Computed values

crystal & space group & case & theory & remark & result & experiment \\
\hline
Ti$_{2}$Mo$_{3}$S$_{10}$ & Cm & two-dimensional crystal, 2 layers thick & rev-vdW-DF2 & - & electronic DOS in a window of about ±0.2 eV centered on the Fermi energy 0.351 states/eV per atom & - \\
In4Se3S & Imm2 & Sb substituting for Se (site 1 of 3), 1 in 12 & HSE06+D3(BJ) & - & ΔE$_{sub}$ 2.4 eV & - \\
Zr$_{5}$Rh$_{4}$Cu (1 1 0) & P4/mmm & 4.6-Å-thick slab & DFT (r2SCAN) & - & surface energy 1.5 J m-2 & - \\
Ti$_{2}$VCN$_{2}$ & I4mm & neutral nitrogen monovacancy (v$_{N}$) (next to 5 Ti and 1 V), 30 atoms per supercell & vdW-DF2 & - & electronic DOS in a window of about ±0.4 eV centered on the Fermi energy 0.548 states/eV per atom & - \\
Cd$_{2}$Al$_{8}$Sb$_{2}$AsP$_{5}$Se$_{2}$ & Pm & - & WC & doubtful: it includes the strain energy of another functional's geometry & enthalpy of mixing ΔH$_{mix}$ from the Pm end members CdAl$_{4}$SbAs$_{3}$Se and CdAl$_{4}$SbP$_{3}$Se -0.122 meV/atom & - \\
AlB5N6 & C2 & In substituting for B (site 2 of 3), 1 in 20 & DD-RSH-CAM & - & calculated largest E$_{g}$ near the Fermi energy 5.684 eV; calculated ε(lowest unoccupied) − ε(highest occupied) 5.684 eV & - \\
rhombohedral Ga3AlMn3YO12 & R-3 & - & DFT (PBEsol) & not the ground state & bulk elastic modulus 215 GPa & - \\
Fe$_{2}$TlS$_{3}$ & Cmcm & neutral sulfur monovacancy (V$_{S}$) (4-fold site), relative to the pure elements, supercell of 24 atoms & PET-OMat-S (machine-learned potential) & - & formation enthalpy 3.0 eV & - \\
CoTi2Ge2 & P4/mbm & - & PET-OMat-S (machine-learned potential) & - & bulk elastic modulus 146 GPa & - \\
Ca2Ni2Ga3 & C2/m & (100) surface, 13.4 Å film & SG4 & - & work function φ 3.1 eV & - \\
α-UO3 & P-3m1 & (10-10) surface, 19.5 Å film & hybrid DFT (HSE06) & - & calculated band-gap energy 3.0 eV & UO3 (P-3m1): band gap 2.26 eV (film, UV-vis spectroscopy) \\
MAX-phase V$_{2}$GaC & - & - & DFT (r2SCAN) & - & formation energy per atom -0.6 eV per atom & - \\